Calculated properties

Task: estimate the r2SCAN + SOC result for Zr6CrTe2 [P-62m].
Answer: MCA constant 0.82 MJ/m³ and magneto-crystalline anisotropy energy E<sub>MCA</sub> 1.0 meV per magnetic atom

Task: estimate the vdW-DF3-opt2 result for pyrochlore Re<sub>2</sub>Cd<sub>2</sub>O<sub>7</sub>.
Answer: local spin moment on Re 0.00 μ_B

Q: What does r²SCAN give for monoclinic ZrMnSe<sub>3</sub> [No. 11]?
A: The θ<sub>CW</sub> is -283 K.

Q: What does r2SCAN+rVV10 give for the 197Au Mössbauer spectrum of rhombohedral AuRb<sub>8</sub>I<sub>4</sub>Cl<sub>3</sub> [No. 166]?
A: The nuclear quadrupole splitting of Au is -0.32 mm/s, the Au-site V<sub>zz</sub> is -2.98 ×10²¹ V/m² and the η of the EFG at Au is 0.00.

Q: What does HSE06 give for interstitial H in tetragonal SnMgCu<sub>2</sub>Te<sub>4</sub> [No. 121]?
A: The (+/-) thermodynamic transition level above the valence band edge is 0.55 eV and the (+/-) thermodynamic transition level below the conduction band edge is 0.38 eV.

Q: What does r2SCAN+rVV10 give for triclinic AuRbBr<sub>6</sub> [No. 2]?
A: The magnitude of the Au quadrupole coupling constant is 76.1 MHz and the highest Au NQR frequency is 43.6 MHz.

Task: estimate the r2SCAN with HSE06 band edges result for a S monovacancy in monoclinic La<sub>3</sub>ONS<sub>2</sub> [No. 12] (site 4i at 0.37 0 0.52, in the growth that favours it most) (remark: further charges may be stable).
Answer: energy of formation for net charge +1 with the electron chemical potential at the VBM -1.46 eV and energy of formation for net charge 0 with the electron chemical potential at the VBM 1.23 eV

Q: What does r2SCAN + SOC give for rhombohedral IrBiLi<sub>2</sub>O<sub>6</sub> [No. 146]?
A: The m<sub>orb</sub>(Ir) for M ∥ c is 0.067 μ_B and the m<sub>orb</sub>(Ir) for M ∥ a is 0.027 μ_B.

Task: estimate the r2SCAN with HSE06 band edges result for substitutional Pb on the Bi site in rhombohedral BiScB<sub>2</sub>O<sub>6</sub> [No. 148] (in the growth that favours it most).
Answer: energy of formation for net charge +1 with the electron chemical potential at the VBM -0.36 eV

Q: What does r2SCAN+rVV10 shifted to the HSE06 gap give for triclinic MnP<sub>2</sub>S<sub>8</sub> [No. 2]?
A: The principal refractive index at 589 nm (axis inclined 45° to c) is 2.66, the refractive index at 589 nm for light polarized at 39° to b is 2.68 and the 589 nm refractive index along an indicatrix axis inclined at 39° to a is 3.79.

Q: What does HSE06 give for a Ti monovacancy in rhombohedral TiSc<sub>2</sub>CaO<sub>6</sub> [No. 146]?
A: The (0/2-) thermodynamic transition level above the valence band edge is 1.81 eV and the (0/2-) thermodynamic transition level below the conduction band edge is 3.40 eV.

Q: What does G0W0@HSE06 give for monoclinic Ti<sub>5</sub>Sr<sub>2</sub>Ba<sub>3</sub>O<sub>15</sub> [No. 12] (on the r2SCAN structure)?
A: The computed smallest direct band-gap energy E<sub>g</sub>,dir is 3.71 eV.
Experiment gives Ba0.6Sr0.4TiO3 (alloy, Pm-3m) a smallest direct gap of 3.55 eV (film, optical transmission).

Task: estimate the r2SCAN with HSE06 band edges result for an O monovacancy in N-Nb<sub>2</sub>O<sub>5</sub> (site 4i at 0.3 0 0.78) (remark: further charges may be stable; By its imaginary polar vibration the perfect crystal would distort at 0 K, and these numbers are for the undistorted form).
Answer: (2+/+) thermodynamic transition level below the conduction band edge 0.65 eV

Q: What does r2SCAN+rVV10 with HSE06 band edges give for Gd on La's site in BaLaAgSe2S [Cmcm] (in the growth that favours it most)?
A: The energy of formation for net charge 0 with the electron chemical potential at the VBM is -0.03 eV.

Q: What does r²SCAN give for cubic Pt<sub>2</sub>Ta<sub>4</sub>C [No. 227]?
A: The Pt-site V<sub>zz</sub> is -9.47 ×10²¹ V/m² and the η of the EFG at Pt is 0.00.

Q: What does r²SCAN give for orthorhombic Al<sub>8</sub>Ir<sub>2</sub>W [No. 71]?
A: The η of the EFG at W is 0.18, the Ir-site V<sub>zz</sub> is 16.3 ×10²¹ V/m², the η of the EFG at Ir is 0.98, the magnitude of the Ir quadrupole coupling constant is 322 MHz and the highest Ir NQR frequency is 185 MHz.

Task: estimate the r²SCAN result for the 197Au Mössbauer spectrum of orthorhombic AuPt<sub>4</sub>Mn<sub>3</sub> [No. 47].
Answer: nuclear quadrupole splitting of Au 0.90 mm/s, Au-site V<sub>zz</sub> 8.12 ×10²¹ V/m² and η of the EFG at Au 0.55

Task: estimate the r²SCAN result for Sc2(SeO3)2(SeO4) [P21/c] (at 300 K).
Answer: four-phonon percentage of the total scattering rate of heat-carrying phonons 20 and tunnelling contribution as a percentage of thermal conductivity 51

Q: What does r2SCAN+rVV10 shifted to the HSE06 gap give for monoclinic TcAg<sub>2</sub>NaF<sub>8</sub> [No. 10]?
A: The direct absorption coefficient at 589 nm is 4.1 per μm.

Task: estimate the r2SCAN+rVV10 with HSE06 band edges result for the Zn<sub>2</sub>SnO<sub>4</sub>(001) [spinel (100)]/Bi<sub>2</sub>O<sub>2</sub>Se(101) heterojunction.
Answer: conduction band discontinuity ΔE<sub>c</sub> (positive if higher in Zn<sub>2</sub>SnO<sub>4</sub>) 0.75 eV

Q: What does r2SCAN with HSE06 band edges give for an O monovacancy in orthorhombic Nb<sub>2</sub>Ba<sub>2</sub>O<sub>7</sub> [No. 36] (site 4a at 0 0.3 0.21) (remark: further charges may be stable)?
A: The (2+/+) thermodynamic transition level below the conduction band edge is 0.58 eV.

Q: What does r²SCAN give for the 193Ir Mössbauer spectrum of orthorhombic Zn<sub>9</sub>Ir<sub>4</sub>Ti<sub>11</sub> [No. 65]?
A: The nuclear quadrupole splitting of Ir is -3.10 mm/s, the Ir-site V<sub>zz</sub> is -19.5 ×10²¹ V/m² and the η of the EFG at Ir is 0.43.

Q: What does r2SCAN + SOC give for tetragonal FeAsO<sub>4</sub> [No. 82]?
A: The m<sub>orb</sub>(Fe) for M ∥ c is 0.013 μ_B and the m<sub>orb</sub>(Fe) for M ∥ a is 0.014 μ_B.

Task: estimate the r2SCAN+rVV10 result for the 197Au Mössbauer spectrum of C20H15AuN2Sn [C2/c].
Answer: nuclear quadrupole splitting of Au -9.79 mm/s, Au-site V<sub>zz</sub> -92.1 ×10²¹ V/m² and η of the EFG at Au 0.13